Within GGA-PBEsol, PtPdSi (I-4m2) is found to have an a of 4.017 Å and a lattice parameter c of 5.639 Å.
A Mg-on-Al substitution (site 2 of 2) in ordered Ga0.5Al0.5N (P3m1) (1-in-8 replacement) was studied in r²SCAN, where its a equals 3.156 Å, its lattice parameter c equals 10.25 Å, its average of the 4 shortest interatomic distances from the doping site equals 2.035 Å and its atomic volume change ΔΩ/Ω_0 equals 1.437 %.
Within GGA-PBE, a (001) slab of VB (film thickness ~9 Å) is found to have an a of 3.054 Å, a b-axis lattice constant of 8.050 Å, a mean nearest-neighbour distance of 1.977 Å and a z_max − z_min of the atomic positions of 7.320 Å.
Within GGA-PBEsol, InGaO3 (Cm) is found to have an a of 12.19 Å, a b-axis lattice constant of 3.179 Å, a lattice parameter c of 6.434 Å, a crystal density of 6.445 g/cc, a mean nearest-neighbour distance of 1.955 Å and an interaxial angle β in the conventional cell of 106.1 °.
CdCuGe (Ima2) was studied in GGA-PBEsol, where its a equals 5.062 Å, its b-axis lattice constant equals 6.344 Å and its lattice parameter c equals 6.172 Å.
Within GGA-PBE, an Al-on-Mn substitution in a sheet of MnBi2Te4 (1-in-4 replacement) is found to have an a of 4.331 Å, a z_max − z_min of the atomic positions of 10.88 Å, an average of the 6 shortest interatomic distances from the doping site of 2.922 Å and an areal strain based on area per atom of -0.067 %.
A Pb-on-Al substitution in AlVC2 (R3m) (1-in-7 replacement) was studied in GGA-PBEsol, where its a equals 3.278 Å, its lattice parameter c equals 15.49 Å, its average of the 4 shortest interatomic distances from the doping site equals 2.224 Å and its atomic volume change ΔΩ/Ω_0 equals 2.997 %.
KCoMnAs2 (I-4m2) was studied in GGA-PBEsol, where its a equals 3.775 Å, its lattice parameter c equals 13.60 Å, its crystal density equals 5.188 g/cc, its mean nearest-neighbour distance equals 2.534 Å and its shortest nearest-neighbor distance equals 2.327 Å.
Within GGA-PBE, a Si-on-P substitution in ordered TaAs0.5P0.5 (Imm2) (1-in-9 replacement) is found to have an a of 3.394 Å, a b-axis lattice constant of 3.418 Å, a lattice parameter c of 11.57 Å, an average of the 6 shortest interatomic distances from the doping site of 2.587 Å and an atomic volume change ΔΩ/Ω_0 of 0.330 %.
Within GGA-PBEsol, willemite-II Si3N4 (I-43d) is found to have an a of 6.451 Å.
Al3As2Sb (P3m1) was studied in GGA-PBEsol, where its a equals 4.119 Å and its lattice parameter c equals 20.38 Å.
O substituting for N (site 3 of 8) in Ge2SiN4 (Pm) (1 in 16) was studied in GGA-PBEsol, where its a equals 7.965 Å, its b-axis lattice constant equals 3.040 Å, its lattice parameter c equals 7.943 Å, its average of the 3 shortest interatomic distances from the doping site equals 1.895 Å and its atomic volume change ΔΩ/Ω_0 equals 1.627 %.
ordered Sn0.25Ge0.75 (R3m) was studied in GGA-PBEsol, where its a equals 4.174 Å and its lattice parameter c equals 20.49 Å.
Within GGA-PBEsol, a Ge-on-Si substitution (site 2 of 4) in Ti3IrSi4 (Pm) (dopant: Ge, 6.25%) is found to have an a of 4.913 Å, a b-axis lattice constant of 3.778 Å, a lattice parameter c of 6.140 Å, an average of the 9 shortest interatomic distances from the doping site of 2.612 Å and an atomic volume change ΔΩ/Ω_0 of 0.639 %.
Within GGA-PBE, TiGeSi (F222) is found to have an a of 4.940 Å, a b-axis lattice constant of 8.462 Å, a lattice parameter c of 8.705 Å, a crystal density of 5.424 g/cc, a mean nearest-neighbour distance of 2.599 Å and a shortest nearest-neighbor distance of 2.598 Å.
Within r²SCAN, Bi substituting for Sn in rock-salt SnSe (Fm-3m) (6.25% Bi) is found to have an a of 6.027 Å, an average of the 6 shortest interatomic distances from the doping site of 3.011 Å and an atomic volume change ΔΩ/Ω_0 of 0.447 %.
Within r²SCAN, anti-K2NiF4-type Ca4Sb2O is found to have an a of 4.697 Å and a lattice parameter c of 16.31 Å. When it is measured, a = 4.677, c = 16.342 Å (diffraction).
A C-on-N substitution (site 1 of 4) in GeSi2N4 (P21/m) (1-in-16 replacement) was studied in GGA-PBEsol, where its a equals 7.802 Å, its b-axis lattice constant equals 2.959 Å, its lattice parameter c equals 7.838 Å, its average of the 3 shortest interatomic distances from the doping site equals 1.837 Å and its atomic volume change ΔΩ/Ω_0 equals 1.375 %.
A Ga-on-Ti substitution (site 2 of 2) in orthorhombic La2Ti2O7 (Cmc21) (1-in-8 replacement) was studied in GGA-PBEsol, where its a equals 3.908 Å, its b-axis lattice constant equals 25.36 Å, its lattice parameter c equals 5.518 Å, its average of the 5 shortest interatomic distances from the doping site equals 1.963 Å and its atomic volume change ΔΩ/Ω_0 equals -0.058 %.
A Zn-on-Ni substitution in MgNiH2 (P4/mmm) (25% Zn-doped, at a (001) biaxial strain of +1% (ordered structure's axes)) was studied in GGA-PBEsol, where its a equals 3.285 Å, its lattice parameter c equals 3.302 Å, its average of the 4 shortest interatomic distances from the doping site equals 1.877 Å and its atomic volume change ΔΩ/Ω_0 equals 5.705 %.
Within GGA-PBE, substitutional Zn in Al (I4/mmm) (1-in-36 replacement) is found to have an a of 2.852 Å, a lattice parameter c of 4.045 Å, an average of the 12 shortest interatomic distances from the doping site of 2.850 Å and an atomic volume change ΔΩ/Ω_0 of -0.172 %.
Within r²SCAN, a freestanding sheet of ordered MoS1.5Se0.5 is found to have an a of 3.217 Å, a b-axis lattice constant of 5.567 Å and a z_max − z_min of the atomic positions of 3.260 Å.
PdPb2 (I4/mcm) was studied in r²SCAN, where its a equals 6.939 Å and its lattice parameter c equals 5.907 Å. When PdPb2 (I4/mcm) is measured, a = 6.835, c = 5.821 Å (Fe2B type).
Within r²SCAN, Ga5AlAs6 (P3m1) is found to have an a of 3.996 Å and a lattice parameter c of 19.77 Å.